α-NaFeO2-type LISe was studied in PBE, where its volume equals 22 Å³/atom.
RbNbS3 in Amm2 was studied in PBEsol, where its volume equals 24 Å³/atom.
Within LDA, ordered Sc0.75In0.25N in Pm-3m, #221 (pressure: 10 GPa) is found to have a volume of 11 Å³/atom.
Within rev-vdW-DF2, Ge2Ti2Te5 in P-3m1, #164 ((11-20) plane strained biaxially by -0.75%) is found to have a volume of 26 Å³/atom.
Within PBEsol, Sc2InN3 in Immm, #71 (strained +2.25% in shear between [100] and [010]) (remark: without LO-TO splitting) is found to have a highest zone-center phonon of 547 cm-1.
Within PET-OMat-S (machine-learned potential), Ni3In2Sb2 in Cm (+1.5% biaxial strain in the (010) plane) is found to have an energy relative to the unstrained cell of 3.287 meV/atom and a mean in-plane stress, positive in tension of 1.862 GPa.
titanic chloride (TiCl4) in P2/c, #13 ((001) plane strained biaxially by -2.4%) was studied in PBE+D3(BJ), where its calculated smallest direct gap equals 2.454 eV.
Within r2SCAN, ordered Mg0.5Hg0.5Se0.5Te0.5 in R3m, #160 (uniaxial strain ∥ [1-100]: -1.5%) is found to have a volume of 31 Å³/atom.
Bi3Se4Br in C2/m, #12 was studied in PBEsol, where its calculated smallest direct gap equals 0.963 eV.
PbSi3C2Ge2 in Cmm2, #35 was studied in GFN1-xTB (tight binding), where its bulk modulus equals 105 GPa.
Within PBE, AlB2-type HfB2 in P6/mmm is found to have a volume of 10 Å³/atom. When HfB2 (P6/mmm) is measured, the volume is 9.90 Å³/atom (diffraction).
Within r2SCAN, a two-dimensional crystal of PbIn2Te4 is found to have a mean distance to the nearest neighbour of 3.022 Å, a height between the outermost atoms of 10.86 Å, a lattice constant a of 4.339 Å and a mean distance from the In site to its 6 nearest neighbours of 3.037 Å.